Simulation summary

MS2 predicts that Na3Cl2Br in P-6m2 has a cell volume per atom of 24 A^3/atom. optB88-vdW predicts that ReVS3Se in P3m1 (remark: doubtful: it includes the strain energy of another functional's geometry) has a formation energy of -0.7 eV/atom. SevenNet-0 (machine-learned potential) predicts that CdZn5O6 in P3m1 has a cell volume per atom of 13 A^3/atom. GFN1-xTB (tight binding) gives PbSi5N8 in Pm a bulk elastic modulus of 145 GPa. PBEsol predicts that HZO (HfZrO4) in P21/m (+2% biaxial strain parallel to (001), zero out-of-plane strain) (remark: doubtful) has a hole effective mass mh* harmonically averaged over directions of 1.237 mₑ. Experiment gives unstrained HfCl4 (P2/c) a volume of 27.35 Å³/atom (diffraction). PET-MAD-S 1.6+D3(BJ) (machine-learned potential) gives hafnium tetrachloride (HfCl4) in P2/c (uniaxial strain ε = -3% along [001]) a cell volume per atom of 27 A^3/atom. PBE+U gives CrZnMgO4 in P4322 a total magnetic moment per atom of 0.3 μB per atom. PBEsol predicts that AlScN2 in I-42d has a cell volume per atom of 12 A^3/atom. PBEsol gives NiPtSi2 in Pmc21 a cell volume per atom of 13 A^3/atom. GLLB-SC gives WTeMo2O12 in P4 (-2.25% equibiaxial strain in (100)) (remark: doubtful) an electron effective mass m* of 0.37 mₑ. PBE gives HfSi2N4 in P21/m (on the lattice of GeSi2N4) a calculated Eg (direct) of 2.386 eV. HSE06 predicts that Zn7S4Se3 in R3m (+1.6% equibiaxial strain in (0001)) has a calculated Eg (direct) of 2.572 eV. PBE+U predicts that FeRb2CsO3 in C2/m has a largest atomic spin magnetic moment of 4.130 Bohr magnetons. In experiments on unstrained BN (zincblende, F-43m), the density is 3.45 g/cm³ (experimental, not X-ray). PBE gives boron nitride (BN) in F-43m (+2% equibiaxial strain in (001)) a theoretical density of 3.357 g/cm^3, an average nearest-neighbor distance of 1.586 Å, a shortest bond length from N to its first coordination sphere of 1.586 Å, a d_max from N to its first coordination shell of 1.586 Å and a strain along the (001) plane normal of -0.866 %. PBE+D3(BJ) gives Hg2PI in P3m1 a density of states within about 0.2 eV of the Fermi energy of 0.065 states/eV per atom. PBE predicts that rock-salt calcium selenide has an electron effective mass m* of 0.40 mₑ. PBE+D3(BJ) predicts that In4TeSeS2 in P3m1 has a formation energy of -0.5 eV/atom. PBEsol gives AlCoNb2S2 in Pm a density of states within about 0.2 eV of the Fermi energy of 0.370 states/eV per atom. Experimentally, Zn3P2 (P42/nmc) has a volume of 18.59 Å³/atom (diffraction). PBEsol predicts that zinc phosphide (Zn3P2) in P-3m1 has a cell volume per atom of 16 A^3/atom. PBE gives Co2PtAl in Pmmm a density of states within about 0.2 eV of the Fermi energy of 1.175 states/eV per atom, an avg. Fermi velocity vF of 2.300 10⁵ m/s, a spin polarization near the Fermi level of -66.31 % and a largest atomic spin magnetic moment of 1.205 Bohr magnetons. PBE gives a sheet of vanadium diselenide (VSe2) a density of states within about 0.2 eV of the Fermi energy of 0.871 states/eV per atom. PBE gives SnGe3SeTe3 in Cm (+1% equibiaxial strain in (001)) a lattice constant a of 14.35 Å, a b-axis lattice constant of 4.274 Å, a lattice parameter c of 7.605 Å, a theoretical density of 5.814 g/cm^3, an average nearest-neighbor distance of 2.831 Å and a shortest bond length from Te to its first coordination sphere of 2.847 Å. GFN1-xTB (tight binding) gives Ti3ScC4 in Cmmm a Voigt–Reuss–Hill shear modulus of 110.9 GPa and a VRH-averaged elastic modulus E of 284.3 GPa. r²SCAN gives Fe3Co2Ni in P4/mmm (+5.4% shear strain between [100] and [001]) a total magnetic moment per atom of 2.2 μB per atom. Measurements on TiH2 (I4/mmm) find a volume of 7.25 Å³/atom (diffraction). PBEsol predicts that tetragonal titanium hydride has a cell volume per atom of 7 A^3/atom. PBEsol gives bromellite (beryllium oxide) (+1% equibiaxial strain in (0001)) a strain along the (0001) plane normal of -0.383 %. MACE-MPA-0 (machine-learned potential) predicts that Co3NiGeSi3 in Pm has a cell volume per atom of 12 A^3/atom. PET-OMat-S (machine-learned potential) gives AlGaN2 in P3m1 (-0.75% equibiaxial strain in (11-20)) a cell volume per atom of 11 A^3/atom. MACE-MPA-0 (machine-learned potential) predicts that Ge2Sn4S3Se3 in P2/m has a lowest ω_opt(Γ) (< 0 if imaginary) of -100.6 cm^-1. r2SCAN+D3(BJ) predicts that ZrSnSe4 in C2/m has a cell volume per atom of 26 A^3/atom. PBE gives VNb2TaC4 in R3m a formation energy of -0.6 eV/atom. LDA predicts that Pb2SSe in R-3m (remark: doubtful: it includes the strain energy of another functional's geometry) has an energy relative to the R3m phase of -298.6 meV per atom.